Within r2SCAN+rVV10, Zn₂MnWS₆ (No. 143) is found to have a net magnetic moment of 0.0 μB per atom.
Within r2SCAN, Li2(B2H7)(BH4) (P1) is found to have a shear modulus of 8 GPa and a Young's modulus of 20 GPa.
Be₂PCl (No. 122) was studied in r2SCAN, where its density equals 2.18 g/cm³, its energy above competing phases equals 155 meV/atom and its cohesive energy equals 3.74 eV/atom.
YBiIrSe₅ (No. 6) was studied in r2SCAN+rVV10, where its theoretical band gap equals 0.0 eV.
Within r2SCAN, BaAg₂MnO₆ (No. 4) (remark: the magnetic order is undecided) is found to have a largest atomic moment of 0.80 μB, a magnetisation of 0.08 T, a size of the spin polarisation at Fermi level of 73 % and a lead of parallel spins over the best other order of 0.0 meV per magnetic atom.
AgFe₄F₁₄ (No. 2) was studied in r2SCAN+U, where its formation energy equals -2.4 eV per atom.
VMoO₅ (No. 85) was studied in r2SCAN, where its largest atomic moment equals 0.61 μB, its magnetisation equals 0.00 T and its lead of parallel spins over the best other order equals -28 meV per magnetic atom. Experiment gives it an ordered moment of 0.41 μB (for V, 2 K, neutron powder diffraction).
Lu₃O₄ (No. 14) was studied in r2SCAN, where its density equals 9.24 g/cm³, its energy above competing phases equals 62 meV/atom and its cohesive energy equals 7.09 eV/atom.
Within r2SCAN, Pt₂Ru₃O₇ (No. 36) is found to have a largest atomic moment of 0.78 μB, a magnetisation of 0.00 T, a size of the spin polarisation at Fermi level of 0.00 % and a lead of parallel spins over the best other order of -12 meV per magnetic atom.
the (001) VPdSi surface (No. 62) was studied in r2SCAN, where its surface energy equals 2.1 J/m².
La₂Sn₂O₅ (No. 62) was studied in r2SCAN+rVV10, where its net magnetic moment equals 0.0 μB per atom.
Mn3Fe3BAs2 (P-62m) was studied in r2SCAN, where its net magnetic moment equals 1.7 μB per atom.